AgIn3SbAsSe2 in Pmm2, 1 + 1 superlattice / GGA-PBEsol / average volume per atom: 29.4 Å³ per atom
SSb₃Te in P2/c, no. 13, (2,2) superlattice / PET-OMat-S (machine-learned potential) / average volume per atom: 30.0 Å³ per atom
WCo4Pt in F-43m / PET-OMat-S (machine-learned potential) / average volume per atom: 12.1 Å³ per atom
LaRbS₂ in R-3m, no. 166 / PET-OMat-S (machine-learned potential) / average volume per atom: 31.1 Å³ per atom; vs experimental value: volume = 30.54 Å³/atom (293 K, diffraction)